First-principles data

## C2H7N3O2 in P-1
MACE-MPA-0+D3(BJ) (machine-learned potential) results
volume: 8.7 Å³ per atom
observed: volume = 7.98 Å³/atom (293 K, diffraction)

## SnCdZnSe3 in Imm2
PBEsol+D3(BJ) results
volume: 27.8 Å³ per atom